Computed values

Ba4SbTe2Cl (I4/mmm)
functional: DFT (r2SCAN)
computed E$_{g}$ (direct): 0.925 eV

SrPdF6 (Fm-3m)
functional: hybrid DFT (HSE06)
computed E$_{g}$ (direct): 4.550 eV

S$_{5}$Sn$_{3}$Te (P31m)
functional: vdW-DF-C09
remark: doubtful: it relaxed to a cell whose proportions differ from the given one's by over 8%
computed E$_{g}$ (direct): 0.859 eV

HfSe$_{8}$Sn$_{2}$Zr (I$\bar{4}$m2), constrained to the HfZrSn$_{2}$S$_{8}$ lattice
functional: DFT (PBEsol)
computed E$_{g}$ (direct): 0.946 eV

Al$_{3}$BP$_{4}$ (R3m)
functional: evGW0@r2SCAN
computed E$_{g}$ (direct): 2.223 eV

ordered PbS$_{0.8}$Se$_{0.2}$ (R$\bar{3}$m)
functional: r2SCAN+rVV10
computed E$_{g}$ (direct): 0.573 eV

HfO$_{8}$TiZr$_{2}$ (Cmm2)
functional: WC
computed E$_{g}$ (direct): 2.693 eV

PbSnO3 (Pnma)
functional: DD-r2SCANH
computed E$_{g}$ (direct): 3.557 eV
expt.: PbSnO3 (Fd-3m): band gap = 2.8 eV (powder, UV-vis diffuse reflectance)

Li2SiF6 (P-31m)
functional: RS-DDH
computed E$_{g}$ (direct): 14.52 eV

Cl$_{4}$In$_{2}$RbTl (P2/m), (010) in-plane biaxial strain of +1.2%
functional: DFT (r2SCAN)
computed E$_{g}$ (direct): 2.456 eV

CuGaHg$_{2}$S$_{4}$ (I$\bar{4}$)
functional: DFT (r2SCAN)
computed E$_{g}$ (direct): 0.178 eV

Al$_{4}$In$_{3}$P$_{7}$ (R3m), constrained to the In$_{3}$Al$_{4}$As$_{7}$ lattice
functional: hybrid DFT (HSE06)
computed E$_{g}$ (direct): 1.848 eV